[DFT (PBEsol)] SrCaPd4P4 (Cmmm): formation energy = -0.90 eV per atom
[DFT (r2SCAN)] CuGaSe2 (R-3m): mean atomic volume = 22.7 Å^3/atom [expt.: CuGaSe2 (I-42d): volume 21.76 Å³/atom (293 K, diffraction)]
[DFT (PBEsol)] rock-salt NaBr: mean atomic volume = 25.9 Å^3/atom [expt.: volume 26.64 Å³/atom (diffraction)]
[vdW-DF-C09] InBPSb (R3m), under biaxial strain of -1.5% in the (0001) plane: hole conductivity effective mass (directional harmonic mean) = 0.164 m_0, total energy per atom referenced to zero strain = 5.239 meV per atom, mean biaxial stress (tension positive) = -2.599 GPa
[DFT (PBE)] Mg3N (P6322): calculated energy gap = 0.00 eV
[HSE06@PBE] LiBO₂ (I-42d), under biaxial strain of +1.5% in the (001) plane: calculated direct band gap = 9.330 eV [expt.: unstrained LiBO2 (P21/c): optical gap 7.56 eV (vacuum-UV transmission cutoff)]
[MS2] Au (Fm-3m), at 6 GPa: electronic DOS in a window of about ±0.2 eV centered on the Fermi energy = 0.275 states/eV per atom, mean carrier speed at the Fermi energy = 13.66 10⁵ m/s
[DFT (PBEsol)] ordered Mg₀.₅Zn₀.₅Te (P3m1): calculated energy gap = 1.26 eV
[DFT (PBEsol)] Ni₂CaP₂ (I4/mmm), fixed YNi₂P₂ cell: mean nearest-neighbour (NN) spacing = 2.387 Å, average Ca-site bond length (16 nearest neighbors) = 2.977 Å
[GW (G0W0 from PBE)] LiI (P63mc): calculated direct band gap = 6.362 eV [expt.: LiI (P63mc): optical gap 6.12 eV (film, exciton spectrum)]
[DFT (PBEsol)] epsilon-ZrH₂: mean atomic volume = 8.9 Å^3/atom [expt.: volume 9.25 Å³/atom (diffraction)]
[PET-OMAD-S (machine-learned potential)] TiW₇ (Pm-3): mean atomic volume = 15.9 Å^3/atom